Simulation summary

Q: What does DFT-PBEsol give for SnTiSrBaO$_6$ (space group P4mm, #99) (1 + 1 superlattice)?
A: The volume is 13.0 Å³/atom.

Q: What does DFT-PBE give for MgSiO3 (space group C2/m)?
A: The volume is 9.4 Å³/atom.
In the lab, MgSiO3 (Pbca) shows a volume of 10.39 Å³/atom (diffraction).

Task: estimate the PET-OMAD-S (machine-learned potential) result for RuMo$_2$TiCN (space group Imm2, #44) (1 + 1 superlattice).
Answer: volume 11.8 Å³/atom

Q: What does DFT-PBEsol give for In3Ga3P2As2Sb2 (space group Pmn21) (2 + 2 superlattice)?
A: The volume is 26.3 Å³/atom.

Task: estimate the DFT (r2SCAN) result for AgLi$_2$Sb (space group F-43m, #216).
Answer: volume 18.1 Å³/atom
Experimentally, it has a volume of 17.83 Å³/atom (diffraction).

Task: estimate the PET-OMAD-S (machine-learned potential) result for MoHfN$_2$ (space group P-3m1, #164).
Answer: volume 10.7 Å³/atom

Task: estimate the DFT-PBE result for alpha-Ti (space group P6$_3$/mmc, #194).
Answer: volume 17.4 Å³/atom
As measured, it has a volume of 17.64 Å³/atom (diffraction).

Task: estimate the AM05 result for MgCdAsI (space group R3m, #160).
Answer: volume 34.0 Å³/atom

Task: estimate the DFT-PBEsol result for Ag$_4$Pt (space group R-3m, #166).
Answer: volume 16.1 Å³/atom

Q: What does DFT (r2SCAN) give for NbZrCaBaO$_6$ (space group Amm2, #38) (2 + 2 superlattice)?
A: The volume is 13.9 Å³/atom.

Task: estimate the PET-OMat-S (machine-learned potential) result for D022 Ga$_3$Nb.
Answer: volume 16.1 Å³/atom
In experiments on Ga3Nb (I4/mmm), the volume is 15.65 Å³/atom (293 K, diffraction).

Task: estimate the PET-OMat-S (machine-learned potential) result for ordered Mg$_{0.5}$Zn$_{0.5}$PbTe$_2$ (space group Cm, #8).
Answer: volume 34.9 Å³/atom

Task: estimate the PET-MAD-S 1.6 (machine-learned potential) result for ordered AlSb$_{0.5}$As$_{0.5}$ (space group Pmm2, #25) (3 + 3 superlattice).
Answer: volume 26.1 Å³/atom

Task: estimate the DFT-PBEsol result for Al$_2$IrCo (space group P4/mmm, #123).
Answer: volume 12.5 Å³/atom

Task: estimate the DFT-PBEsol result for NiPd (space group P-6m2) (1 + 1 superlattice).
Answer: volume 12.8 Å³/atom

Q: What does PET-OMat-S (machine-learned potential) give for TiVCN (space group P4/mmm)?
A: The volume is 9.4 Å³/atom.